First-principles data

PET-MAD-S 1.6+D3(BJ) (machine-learned potential) gives Ca2Ge in Pnma (-1% biaxial strain in the (001) plane) a total energy per atom referenced to zero strain of 1.191 meV/atom and an average in-plane stress (σxx + σyy)/2 (tensile > 0) of -0.715 GPa. HSE06@PBE predicts that CdZnSSe in P3m1 has a calculated energy gap of 1.66 eV. Experimentally, Cd0.5Zn0.5S0.5Se0.5 (wurtzite, P63mc) has a band gap of 2.45 eV (film, 300 K, optical transmission). r2SCAN+rVV10 gives Ga2AlNP2 in Imm2 a hole effective mass (harmonic mean over directions) of 0.256 mₑ. rev-vdW-DF2 predicts that VNiSi in F-43m (remark: doubtful: it includes the strain energy of another functional's geometry) has an enthalpy of formation of -0.31 eV/atom. revPBE predicts that Zr3W3Bi2 in R32 has a near-Fermi-level density of states (DOS, window half-width ≈ 0.2 eV) of 0.489 states/eV per atom. WC gives ZrNb5N6 in Cmmm a near-Fermi-level density of states (DOS, window half-width ≈ 0.4 eV) of 0.452 states/eV per atom. GGA-PBEsol gives TiWCS in P-6m2 a cell volume per atom of 12.3 Å³/atom. GGA-PBEsol predicts that BiIn3Se2Te4 in Imm2 has a cell volume per atom of 28.3 Å³/atom. GGA-PBE predicts that InGa2PAs2 in Imm2 (-3% isotropic strain within the (001) plane) has a hole effective mass (harmonic mean over directions) of 0.094 mₑ. revPBE gives FeNi2O4 in Fd-3m (-1.5% biaxial strain in the (001) plane) (remark: doubtful) a near-Fermi-level density of states (DOS, window half-width ≈ 0.4 eV) of 0.746 states/eV per atom. r²SCAN predicts that Cs2HfI6 in Fm-3m (remark: doubtful) has a me* of 1.17 mₑ. GGA-PBEsol predicts that Li8HfO6 in R-3 (+2.4% biaxial strain in the (0001) plane) (remark: doubtful) has a calculated energy gap of 5.30 eV. SevenNet-0 (machine-learned potential) predicts that PbI2 in P42/mnm has a cell volume per atom of 48.4 Å³/atom. Experiment gives PbI2 (R-3m) a volume of 41.84 Å³/atom (diffraction). vdW-DF-cx gives AuCu3Sn4 in P2/m ([100] axis strained uniaxially by -1.5%) a total energy per atom referenced to zero strain of 1.854 meV/atom and a stress along the uniaxial loading direction (positive for tension) of -2.071 GPa. r²SCAN predicts that fluorite-type PtIn2 has a density ρ of 10.71 g/cm³, an average nearest-neighbor distance of 2.776 Å, a unit-cell edge length a of 6.411 Å and an average of the 4 shortest interatomic distances from the In site of 2.776 Å. When PtIn2 (Fm-3m) is measured, the density is 10.94 g/cm³ (damiaoite) and a = 6.353 Å (diffraction). GGA-PBE predicts that In4AlN3Sb2 in R3m has an enthalpy of formation of -0.08 eV/atom. rev-vdW-DF2 gives WReSe2Te2 in P3m1 a cell volume per atom of 22.7 Å³/atom. r²SCAN predicts that Cd2SiO4 in I4/mmm (on the lattice of Mg2SiO4) has a calculated minimum direct band gap of 3.699 eV. GGA-PBE gives In5AlP6 in Pm (+2% isotropic strain within the (001) plane) a cell volume per atom of 26.2 Å³/atom. GGA-PBEsol gives KNaVF6 in F-43m (-1% biaxial strain in the (001) plane) a density ρ of 2.752 g/cm³, an average nearest-neighbor distance of 2.007 Å, a minimum distance from Na to its nearest neighbors of 2.223 Å, a distance from Na to its farthest first-shell neighbor of 2.276 Å and an ε⊥ (normal to the (001) plane) of 0.469 %. GGA-PBEsol gives a sheet of Hf2VSnS8 a work function φ of 5.92 eV. MACE-MPA-0 (machine-learned potential) gives Al2AsSb in P3m1 a stiffness matrix element C44 of 25.20 GPa, a νH of 0.304, a Vickers hardness (empirical model) of 4.200 GPa, a polycrystalline longitudinal sound velocity of 5.011 km/s, an isotropic aggregate VS of 2.658 km/s and a Debye temperature from elastic constants of 296.9 K. MACE-MPA-0 (machine-learned potential) gives gold dioxide in Fd-3m a cell volume per atom of 16.3 Å³/atom. PBE+D4 gives Cu2Br3 in R-3c a calculated energy gap of 0.00 eV. r2SCAN+SOC predicts that Zr2AgIn in P4mm has a near-Fermi-level density of states (DOS, window half-width ≈ 0.2 eV) of 0.755 states/eV per atom and an average electron speed at the Fermi level of 3.624 10⁵ m/s. HSE predicts that copper indium oxide in P6_3/mmc (using the CuGaO2 cell parameters) has a calculated minimum direct band gap of 3.462 eV. GGA-PBE predicts that spinel cadmium indate in Fd-3m (+0.8% isotropic strain within the (001) plane) has a cell volume per atom of 14.6 Å³/atom. When unstrained CdIn2O4 (Fd-3m) is measured, the volume is 13.75 Å³/atom (diffraction). GGA-PBE gives cubic spinel copper chromite (+1.5% isotropic strain within the (111) plane) a magnetic moment per atom of 0.71 Bohr magnetons per atom. Experimentally, CuCr2O4 (I41/amd) has a net moment of 0.104 μB/atom (at 2 K, by SQUID magnetometry, on a powder). r²SCAN gives GaGe2SbSe5 in P3m1 (remark: doubtful: the gap is so narrow that the bands may be crossed or inverted) a calculated energy gap of 0.04 eV. MACE-MPA-0 (machine-learned potential) gives monoclinic dicopper tin trisulfide a cell volume per atom of 20.4 Å³/atom. Experiment gives it a volume of 20.06 Å³/atom (293 K, diffraction). PET-OMat-S (machine-learned potential) gives IrNi5Cu2Al8 in Cmmm (+1.2% uniaxial strain along [100]) a cell volume per atom of 12.6 Å³/atom. GW (G0W0 from PBE) predicts that CuAu-ordered GaAlN2 (-1% isotropic strain within the (110) plane) has a calculated minimum direct band gap of 3.878 eV.